First-principles data

Compound, Symmetry, System, Theory, Remark, Result, expt.
RaAuTeF, "P4/nmm, no. 129", -, PET-MAD-S 1.6 (machine-learned potential), doubtful: it relaxed to a cell whose proportions differ from the given one's by over 8%, lowest q = 0 optical phonon frequency ν_opt (minus sign if imaginary) -32.23 1/cm, -
Ag2HgSnS2Se2, "Fmm2, no. 42", +2.4% biaxial strain in the (001) plane, DFT-PBEsol, -, lowest q = 0 optical phonon frequency ν_opt (minus sign if imaginary) 19.95 1/cm, -
FeZn2Cu, P4/mmm, -, PET-OMat-S (machine-learned potential), -, lowest q = 0 optical phonon frequency ν_opt (minus sign if imaginary) 112.4 1/cm, -
ZrSn2S4Se2, "P3m1, no. 156", at 1 GPa, PET-OMat-S+D3(BJ) (machine-learned potential), -, lowest q = 0 optical phonon frequency ν_opt (minus sign if imaginary) 28.07 1/cm, -
CuAl3Sb2Te2, "P-4m2, no. 115", -, PET-OMAD-S (machine-learned potential), -, lowest q = 0 optical phonon frequency ν_opt (minus sign if imaginary) 50.76 1/cm, -
beryllium indium aluminum selenide BeInAlSe4, "I-4, no. 82", -, DFT-PBEsol, -, lowest q = 0 optical phonon frequency ν_opt (minus sign if imaginary) 75.85 1/cm; average ε_∞ 7.130; directionally averaged long-wavelength refractive index 2.670; n_e − n_o -0.034, -
Y5In intermetallic, "P4/mmm, no. 123", -, SevenNet-0 (machine-learned potential), -, lowest q = 0 optical phonon frequency ν_opt (minus sign if imaginary) 29.98 1/cm, -
zinc telluride ZnTe, "F-43m, no. 216", +2.25% biaxial strain in the (111) plane, DFT-PBEsol, -, "lowest q = 0 optical phonon frequency ν_opt (minus sign if imaginary) 168.6 1/cm; direction-averaged lattice contribution to the thermal conductivity at room temperature 15.81 W/mK; basal-plane (⊥ c) lattice thermal conductivity at room temperature 15.13 W/mK; κ_L,c(300 K) 17.17 W/mK; Tr(κ_L)/3 at room temperature with zero isotopic mass variance 16.43 W/mK", "unstrained ZnTe (F-43m): thermal conductivity 18 W/(m K) (300 K), thermal conductivity 0.18 W/(cm K) (300 K, lattice part); unstrained ZnTe (cubic, F-43m): thermal conductivity 0.18 W/(cm K) (300 K)"
Sc4PdNi2Cu, R-3m, +0.5% biaxial strain in the (10-10) plane, DFT-PBEsol, -, lowest q = 0 optical phonon frequency ν_opt (minus sign if imaginary) 73.88 1/cm, -
cubic SnO2, "Pa-3, no. 205", "+1% uniaxial strain along [111], other dimensions held", DFT-HSE06, -, lowest q = 0 optical phonon frequency ν_opt (minus sign if imaginary) 115.6 1/cm, -
Pb2Ge3C, "Cm, no. 8", at 4 GPa, MACE-MPA-0 (machine-learned potential), -, lowest q = 0 optical phonon frequency ν_opt (minus sign if imaginary) 38.36 1/cm, -
AlRuGa intermetallic, "Pmmm, no. 47", -, SOGGA, -, lowest q = 0 optical phonon frequency ν_opt (minus sign if imaginary) 149.1 1/cm, -
LuTeCl, "P4/nmm, no. 129", on the lattice of CeTeCl, SevenNet-l3i5 (machine-learned potential), -, lowest q = 0 optical phonon frequency ν_opt (minus sign if imaginary) -53.65 1/cm, -
PbSiN2, "I-42d, no. 122", -, DFT-r2SCAN, -, lowest q = 0 optical phonon frequency ν_opt (minus sign if imaginary) -190.7 1/cm, -
ordered CoAlSn0.5Si0.5, "Imma, no. 74", -, MACE-MPA-0 (machine-learned potential), -, lowest q = 0 optical phonon frequency ν_opt (minus sign if imaginary) 94.75 1/cm, -
ordered Cd0.25Hg0.25Zn0.5S, "R3m, no. 160", -, Stillinger-Weber (force field), -, lowest q = 0 optical phonon frequency ν_opt (minus sign if imaginary) 48.57 1/cm, -
lithium iridium selenide LiIrSe2, "P-3m1, no. 164", -, SevenNet-l3i5 (machine-learned potential), -, lowest q = 0 optical phonon frequency ν_opt (minus sign if imaginary) 103.7 1/cm, -
Ag2CaSiSSe3, "Cm, no. 8", -, DFT-r2SCAN, -, lowest q = 0 optical phonon frequency ν_opt (minus sign if imaginary) 17.58 1/cm, -
Mg2YAg intermetallic, "F-43m, no. 216", -, DFT (LDA), -, lowest q = 0 optical phonon frequency ν_opt (minus sign if imaginary) 109.3 1/cm, -
lithium magnesium titanium selenide Li2MgTiSe4, "I-4, no. 82", -, DFT-HSE06, -, lowest q = 0 optical phonon frequency ν_opt (minus sign if imaginary) 66.90 1/cm, -
K2NiF4-type Ca2SiO4, I4/mmm, -, DFT-PBEsol, -, lowest q = 0 optical phonon frequency ν_opt (minus sign if imaginary) 193.2 1/cm, -
WMoSn intermetallic, "I4/mmm, no. 139", -, DFT-r2SCAN, -, lowest q = 0 optical phonon frequency ν_opt (minus sign if imaginary) 66.03 1/cm, -
Li5PO, "P4/mmm, no. 123", -, MACE-MPA-0 (machine-learned potential), -, lowest q = 0 optical phonon frequency ν_opt (minus sign if imaginary) 172.1 1/cm, -
MgAl intermetallic, "P4/mmm, no. 123", -, MACE-MPA-0 (machine-learned potential), -, lowest q = 0 optical phonon frequency ν_opt (minus sign if imaginary) 182.7 1/cm, -